{"compound": "ordered LuTe₀.₅S₀.₅", "space_group": "R3̄m, #166", "method": "MS0", "V/N [Å^3/atom]": 22.9}
{"compound": "V₂CSn MAX phase", "method": "r2SCAN", "V/N [Å^3/atom]": 13.5}
{"compound": "TiTa2C2", "space_group": "Immm", "method": "HSE06", "V/N [Å^3/atom]": 12.6}
{"compound": "B1 chromium monocarbide", "system": "+1.6% biaxial strain in the (110) plane", "method": "LDA", "remark": "doubtful", "V/N [Å^3/atom]": 8.1}
{"compound": "zinc silicate", "space_group": "I4̄2m, #121", "method": "PET-OMat-S+D3(BJ) (machine-learned potential)", "V/N [Å^3/atom]": 12.5, "experiment": "Zn2SiO4 (R-3): volume = 12.46 Å³/atom (diffraction)"}
{"compound": "HfV3P2", "space_group": "I4mm", "method": "HSE06", "V/N [Å^3/atom]": 13.8}
{"compound": "Y₆BiO₁₂", "space_group": "R3̄, #148", "system": "-1.5% biaxial strain in the (11-20) plane", "method": "r2SCAN", "V/N [Å^3/atom]": 13.7}
{"compound": "BaSrLi", "space_group": "I4mm, #107", "method": "PBEsol", "V/N [Å^3/atom]": 44.0}
{"compound": "PbHgBr₂I₂", "space_group": "C2/m, #12", "method": "LDA+U", "V/N [Å^3/atom]": 33.3}
{"compound": "Cr2MoRh6Pt3", "space_group": "C2/m", "method": "GAM", "V/N [Å^3/atom]": 14.6}
{"compound": "Hf₂ZrN₂", "space_group": "R3̄m, #166", "method": "PBEsol", "V/N [Å^3/atom]": 13.8}
{"compound": "GaBr₂I", "space_group": "P6₃/mmc, #194", "method": "r2SCAN", "V/N [Å^3/atom]": 40.9}